DFT results

Task: estimate the PBE result for cubic ZnNi2O4 (zinc nickel oxide) (Fd-3m) (ferromagnetic configuration).
Answer: magnetic moment 0.29 μB/atom

Task: estimate the PBE+D3(BJ) result for hexagonal NbMo2ReS8 (niobium molybdenum rhenium sulfide) (P-6m2) (under biaxial strain of -2.25% in the (0001) plane, other dimensions fixed).
Answer: magnetic moment 0.00 μB/atom

Task: estimate the PBE+U result for Gd3Hf2AuBi3 (P63/mcm).
Answer: magnetic moment 2.47 μB/atom

Q: What does PBE give for Nb2VRu5B2 (P4/mbm)?
A: The magnetic moment is 0.00 μB/atom.

Q: What does PBE give for tetragonal La2RuAlO6 (lanthanum ruthenium aluminum oxide) (I4/m)?
A: The magnetic moment is 0.10 μB/atom.

Q: What does PBEsol+SOC give for cubic VN (vanadium nitride) (Fm-3m) (at the lattice parameters of NbN)?
A: The magnetic moment is 0.32 μB/atom.

Q: What does revPBE give for BaSrMn2O5 (Pmc21) (spins ferromagnetic)?
A: The magnetic moment is 0.89 μB/atom.

Task: estimate the r²SCAN result for NaNiF3 (Cmcm).
Answer: magnetic moment 0.40 μB/atom
Measurements on NaNiF3 (phase not stated) find a saturation moment per atom of 0.0118 μB (in a saturating field, 77 K, weak ferromagnetic moment of canted antiferromagnet).

Task: estimate the WC result for CuAl2-type CrSb2 (I4/mcm) (ferromagnetic (001) sheets with alternating magnetization).
Answer: magnetic moment 0.00 μB/atom
As measured, CrSb2 (I4/mcm) has a saturation moment per atom of 0.4 μB (saturation moment).

Q: What does PBE give for tetragonal Mn3Fe3Sn2N2 (manganese iron tin nitride) (P-4m2) (under biaxial strain of +0.8% in the (100) plane)?
A: The magnetic moment is 1.14 μB/atom.

Q: What does SCAN give for cubic MnV2O4 (manganese vanadium oxide) (Fd-3m)?
A: The magnetic moment is 0.14 μB/atom.
Experiment gives it a saturation moment per atom of 0.3 μB (spinel).

Task: estimate the PBEsol result for tetragonal intermetallic Ti2Nb2Co5Ni (P4/mmm).
Answer: magnetic moment 0.39 μB/atom

Task: estimate the PBE+U result for orthorhombic Sr2CrFeO5 (strontium chromium iron oxide) (Fmm2).
Answer: magnetic moment 0.00 μB/atom

Q: What does PBE give for LaFe3Sn2 (P6/mmm) (+1.6% biaxial strain in the (0001) plane, other dimensions held)?
A: The magnetic moment is 1.04 μB/atom.

Task: estimate the PBEsol result for cubic perovskite BaRuO3 (Pm-3m) (remark: doubtful).
Answer: magnetic moment 0.34 μB/atom
Experimentally, it has a saturation moment per atom of 0.16 μB (3C cubic perovskite).

Task: estimate the LDA result for hcp Co (P63/mmc).
Answer: magnetic moment 1.59 μB/atom
As measured, Co (P63/mmc) has a saturation moment per atom of 1.72 μB (extrapolated to 0 K).

Q: What does r²SCAN give for YMn3V3Ge6 (P6mm) (on the lattice of YMn3Nb3Ge6)?
A: The magnetic moment is 0.86 μB/atom.

Q: What does HSEsol give for HfWTi2O8 (Cmm2)?
A: The magnetic moment is 0.17 μB/atom.

Task: estimate the PBE result for FeCo2Mn (P4mm) (remark: doubtful).
Answer: magnetic moment 0.75 μB/atom

Task: estimate the PBE0 result for PrOCl (P4/nmm).
Answer: magnetic moment 0.67 μB/atom

Q: What does LDA give for trigonal ordered WVSe1.5Te2.5 (P3m1) (ferromagnetic configuration)?
A: The magnetic moment is 0.12 μB/atom.

Task: estimate the PBE result for tetragonal NaMnAs (sodium manganese arsenide) (P4/nmm) (under biaxial strain of +2.4% in the (110) plane, other dimensions fixed).
Answer: magnetic moment 0.00 μB/atom

Task: estimate the r²SCAN result for tetragonal BaSrRuTiO6 (P42/mmc) (remark: doubtful).
Answer: magnetic moment 0.20 μB/atom

Task: estimate the LAK result for hexagonal MnFeAs (manganese iron arsenide) (P-62m).
Answer: magnetic moment 1.62 μB/atom